At the G0W0 with spin-orbit coupling level, Cd₃Te₂S (Cc) shows a calculated band gap of 1.52 eV. At the r2SCAN+U, with independent particles level, Fe₂O₂(TeO₃) (P2₁/c) (gap: own, wavelength: 365, period: 100, width: 30, height: 150) shows a real part of the film's complex refractive index at 365 nm of 2.70 and an extinction coefficient k of the film at 365 nm of 0.70. According to r2SCAN, Y6CdIn5 (Immm) has a modulus of rigidity of 28 GPa and a Young modulus of 72 GPa. At the r2SCAN with independent particles and HSE06's gap, at 589 nm level, SrAuO₂ (C2/m) (gap: HSE06, wavelength: 589, thickness: 500) shows an index of refraction at λ = 589 nm (if hν is below the direct bandgap) of 2.44 and a birefringence at 589 nm (if below the direct band gap) of 0.454. According to r2SCAN+D3, tellurium(IV) fluoride (TeF₄) (P2₁2₁2₁) has a wavenumber of the strongest IR band of 163 1/cm, a band strength A of the most intense infrared absorption of 214 km/mol per formula unit, a volume-normalized sum of all IR mode intensities of 24.03 km/mol per Å³, a relative contribution of the strongest band to the total infrared intensity of 12 % and an ω_max(Γ) without LO-TO splitting of 674 1/cm. According to r2SCAN, YAgBi₂ (P4/nmm) has a formation energy of -0.51 eV per atom. At the r2SCAN level, Cu₄(SO₄)Te (P2₁3) shows a net magnetic moment μ of 0.00 μ_B/atom. At the r2SCAN level, the (100) facet of Cu₃Zn₂Al (Cmmm) shows a work function φ of 4.77 eV. At the r2SCAN level, B₂CS (I-42d) shows a modulus of rigidity of 224 GPa and a Young modulus of 502 GPa. At the HSE06 level, CsLi₂P (Pmmn) shows a calculated band gap of 1.65 eV. According to r2SCAN, AcPd₂Sn₂ (Fddd) has a degree of current spin polarization (negative when minority-spin dominated) of 0.00 %, a minimum plasma frequency over all directions of 3.45 eV, a maximum plasma frequency over all directions of 3.92 eV, a product of bulk resistivity and electron mean free path of 20.2 10⁻¹⁶ Ω m², a best-axis ρλ product of 18.0 10⁻¹⁶ Ω m² and a resistivity times electron mean free path along the axis where the product is largest of 23.5 10⁻¹⁶ Ω m². At the G0W0 with spin-orbit coupling level, Lu2O3 (Ia-3) shows a calculated band gap of 5.70 eV. Measurements on it find a band gap of 5.5 eV (optical edge). According to r2SCAN, the (01-15) facet of Ta₅Ga₂C₃ (R-3m) has a specific surface energy of 2.32 J m-2. According to r2SCAN, (CH₈N₅)(C₄N₅) (P2₁) has a net magnetic moment μ of 0.00 μ_B/atom. At the r2SCAN level, Pd₅In₃ (Pbam) shows a modulus of rigidity of 35 GPa and a Young modulus of 96 GPa. At the Boltzmann equation in the hybrid HSE06 level, yttrium monoaluminate (YAlO₃) (Pnma) (temperature: 300) shows a direction-averaged lattice thermal conductivity κ_lat at 300 K from the HSE06 phonon BTE of 10.97 W/m-K, a lattice contribution to the thermal conductivity at 300 K, minimized over direction (Boltzmann equation, HSE06 hybrid functional) of 9.55 W/m-K, a κ_L,max/κ_L,min at 300 K (HSE06, BTE) of 1.25, a mean frequency-normalised phonon linewidth at 300 K from HSE06 Boltzmann transport of 1.58 % and a relative coherence contribution to the lattice thermal conductivity at 300 K (BTE, HSE06) of 5.54 %. In the lab, it shows a thermal conductivity of 11 W/(m K) (orthorhombic). According to r2SCAN, Y5BS4 (C2/m) has a TD-DFT reflectivity R at λ = 58.4 nm of 3.78 %, a TD-DFT reflectivity R at λ = 30.4 nm of 1.82 %, an inverse absorption coefficient α⁻¹ at 58.4 nm from time-dependent density functional theory of 24.9 nm and an inverse absorption coefficient α⁻¹ at 30.4 nm from time-dependent density functional theory of 17.8 nm. According to r2SCAN, the (111) facet of YZrGa₃ (Cmcm) has a specific surface energy of 1.39 J m-2. At the r2SCAN, with independent particles level, BaRh₂Si₂ (P2₁/c) shows an extinction coefficient k of the film at 365 nm of 1.93 and a real part of the film's complex refractive index at 365 nm of 2.08. At the phonons alone in r2SCAN, at 300 K level, hexagonal vanadium diboride shows an electronic mean free path ℓ at T = 300 K from r²SCAN, with any spin–orbit coupling correction included of 9.6 nm and a phonon-limited electrical resistivity at 300 K of 8.04 uOhm cm. Experimentally, VB2 (P6/mmm) has a resistivity of 13 μΩ cm. At the Boltzmann equation in the hybrid HSE06, with Se's mass set to 127.6 level, stannite-type CuZn₂GaSe₄ (temperature: 300, grain: 20, mass of: Se, mass: 127.6) shows a relative coherence contribution to the lattice thermal conductivity at 300 K (BTE, HSE06, mass of one element modified) of 1.44 %, a proportion of heat-carrying phonon scattering due to 4-phonon interactions at 300 K (Peierls-Boltzmann equation, HSE06 hybrid functional, one element assigned a different mass) of 15.2 %, a MFP above which phonons carry half of the heat at 300 K (HSE06 Boltzmann transport, mass of one element altered) of 152.0 nm, a HSE06 phonon BTE thermal conductivity in the a direction at 300 K with a modified mass for one atomic species of 9.68 W/m-K, a κ_L along b at 300 K (BTE, HSE06, one element's mass modified) of 9.68 W/m-K and a κ_ph parallel to c at 300 K from the Peierls–Boltzmann equation at the HSE06 level, with one element assigned a different mass of 10.89 W/m-K. At the at 0 K, r2SCAN+rVV10 level, Nb2O2(Se2O5)(SeO3)2 (Pc) shows a max. clamped EO coefficient r_ij of 2.29 pm/V, a maximum clamped electro-optic figure of merit n³r of 19.8 pm/V and a n³r^S/ε in the optimum orientation (ε ∥ applied field) of 1.34 pm/V. At the r2SCAN level, FeCo₃ (Fm-3m) shows a highest magnetic moment on any atom of 2.94 μB, a magnetisation μ_0M of 2.24 T, a spin polarization ratio at the Fermi energy (absolute value) of 71 % and a min(E_non-FM) − E_FM of 290 meV per magnetic atom. At the HSE06 level, YMoO₃ (Pnma) shows a calculated smallest direct gap of 2.67 eV and a calculated SOC-corrected band gap of 2.67 eV. At the r2SCAN level, Ba₄AlSi₃ (Pmm2) shows a mean atomic volume of 33.2 A^3/atom. At the r2SCAN+rVV10 level, MgHgZn₂Se₄ (I-42m) shows a phonon thermal conductivity κ_ph in the direction where it is highest, from the Boltzmann equation with r2SCAN at 300 K of 2.67 W/m-K. At the r2SCAN+rVV10 level, Ba₄Bi₂O (I4mm) shows a mean atomic volume of 37.1 A^3/atom. According to r2SCAN, La4Ga2O9 (P21/c) has a formation energy of -3.22 eV per atom. At the r2SCAN level, MgSn2O5 (Cmcm) shows an ε_elec from r2SCAN of 3.52. At the r2SCAN+rVV10 level, Ta6Co7 (R-3m) shows a net magnetic moment μ of 0.00 μ_B/atom. At the PBEsol level, Hf3C2N (Immm) shows a mean atomic volume of 12.0 A^3/atom. According to r2SCAN with independent particles and HSE06's gap, at 589 nm, wurtzite-derived Mg₂PN₃ has a birefringence at 589 nm (if below the direct band gap) of 0.016 and an index of refraction at λ = 589 nm (if hν is below the direct bandgap) of 1.99.